According to HSE06, Y4SeO2 (R-3m) (ε_biax = +0.5% in the (11-20) plane) has a calculated bandgap energy of 0.00 eV.
At the PET-MAD-S 1.6 (machine-learned potential) level, MgCd2ZnS4 (P-42m) (on the lattice of MgCd2ZnSe4) shows an arithmetic mean of the Voigt and Reuss shear moduli of 21.96 GPa, an E_VRH of 53.73 GPa, a stiffness matrix element C11 of 52.09 GPa, a stiffness matrix element C12 of 22.25 GPa, a stiffness matrix element C13 of 22.94 GPa and a stiffness matrix element C33 of 50.97 GPa.
According to r²SCAN, Sn3Se4Te2 (P3m1) has a DOS within ~0.2 eV of EF of 0.470 states/eV per atom.
At the r²SCAN level, MgNiGaO4 (Imma) shows a maximum distance from Mg to its first-shell neighbors of 2.033 Å.
According to PBEsol, In2PbZnCl6 (R-3) (in the In2PbMnCl6 lattice) has a calculated bandgap energy of 2.32 eV.
According to TPSS, NbGe2O6 (P-31m) (remark: doubtful: it includes the strain energy of another functional's geometry) has a formation energy from the elements of -1.86 eV/atom.
At the SevenNet-0 (machine-learned potential) level, Mn3AuN (P-4m2) (remark: doubtful) shows an average volume per atom of 12.3 Å³ per atom.
According to PET-OMat-S (machine-learned potential), Pu4BiSb3 (Pm-3m) has an arithmetic mean of the Voigt and Reuss shear moduli of 28.21 GPa, an E_VRH of 70.93 GPa, a stiffness matrix element C11 of 142.0 GPa, a stiffness matrix element C12 of 2.00 GPa, a stiffness matrix element C44 of 13.70 GPa and a Poisson's ratio from the Hill-averaged bulk and shear moduli of 0.257.
According to HSE06, Au2CuPbS4 (I-42m) has a calculated bandgap energy of 0.00 eV.
At the HSE06 level, niobium nitride (Fm-3m) (under 1.5 GPa) shows an average electron speed at the Fermi level of 10.39 10⁵ m/s.
According to PBEsol, NaLiGeTeO6 (R3) (ε_biax = -2% in the (0001) plane) has an electron effective mass of 0.50 m0.
According to HLE16, TiNiGe half-Heusler (+2.4% [111] uniaxial strain, lateral dimensions fixed) has a hole effective mass mh* harmonically averaged over directions of 1.082 m0.
According to r2SCAN+rVV10, HgSnSeTe (P6_3mc) has a calculated Eg^dir of 0.575 eV.
At the r2SCAN+rVV10 level, ReFeCoGe (F-43m) shows a net spin moment of 0.98 Bohr magnetons per atom.
At the PET-OMat-S+D3(BJ) (machine-learned potential) level, C14H8S6 (P2_1/c) (under 2 GPa) shows an average volume per atom of 11.5 Å³ per atom. In the lab, C14H8S6 (P21/c) at ambient pressure shows a volume of 13.42 Å³/atom (298 K, diffraction).
According to r2SCAN-L, magnesium aluminate spinel (Fd-3m) (+1.5% [111] uniaxial strain, lateral dimensions fixed) has a median optical transition energy of 13.12 eV.
At the optPBE-vdW level, Pt4In3Tl (Fmmm) shows a formation energy from the elements of -0.21 eV/atom.
At the r²SCAN level, RhNiPt2Al4 (Imm2) (uniaxial [010] strain of -2.4%) shows a DOS within ~0.4 eV of EF of 0.405 states/eV per atom.
At the mBJ level, SnC2N2Se2 (P-1) shows a calculated Eg^dir of 2.729 eV.
At the GW (G0W0@r2SCAN) level, Mg2SnSiN4 (I-4) shows a calculated bandgap energy of 3.70 eV.
At the r²SCAN level, Ag2MnSeO6 (R3) shows a ρ_calc of 6.225 g/cm3, an average nearest-neighbor distance ⟨dNN⟩ of 1.933 Å, a unit-cell parameter a of 4.949 Å, a c of 16.82 Å and a mean bond length between the Se site and its 6 nearest neighbours of 1.821 Å.
According to r2SCAN+rVV10, Sn3ZrSSe7 (Cm) (remark: doubtful: the gap is so narrow that the bands may be inverted) has an electron effective mass of 0.64 m0.
At the HSE06 level, tellurium (R-3) (under 0.5 GPa) shows a calculated bandgap energy of 1.23 eV. Experimentally, Te (P3121) at ambient pressure has a band gap of 0.33 eV (298 K).
At the HSE06 level, Bi3GaS3Te3 (Pm) (ε_biax = +2.4% in the (001) plane) shows a strong-absorption onset (α = 10 μm⁻¹) of 2.059 eV, a reflectivity R(λ = 589 nm) of 43.01 %, a real part of the complex refractive index at 589 nm of 4.751, an extinction coefficient at 589 nm of 0.523, a real part of the complex refractive index at 193 nm of 0.930 and an extinction coefficient at 193 nm of 1.751.
At the r²SCAN level, Mg2Sn2STe3 (P4mm) shows a calculated Eg^dir of 0.319 eV.
According to r²SCAN, nickel digermanide (C2/m) (uniaxial [100] strain of +1.5%) has an average volume per atom of 15.1 Å³ per atom.
At the PBEsol level, Al3NiRh (P3m1) (remark: without LO-TO splitting) shows a maximum zone-center phonon frequency (no LO-TO splitting) of 376 1/cm.
At the PBEsol level, LaIrAl6 (P4/mmm) shows a DOS within ~0.2 eV of EF of 0.353 states/eV per atom.
At the B3PW91 level, indium oxide (C2/m) (under 15 GPa) shows a calculated Eg^dir of 2.934 eV. When In2O3 (cubic, Ia-3) at ambient pressure is measured, the band gap is 2.8 eV (direct).
At the MACE-MPA-0 (machine-learned potential) level, NbRh5 (Cmmm) shows a lowest optical-branch frequency at the BZ center (negative for an imaginary mode) of 117.5 1/cm.
According to HSE06, Co4NiVS8 (R3m) (ε_biax = +2% in the (0001) plane) (remark: doubtful: the step to a band edge, which was taken from another method's bands, may not hold here) has a calculated bandgap energy of 0.16 eV.
According to HSE12s, In2SSe2 (R3m) has a calculated bandgap energy of 0.87 eV.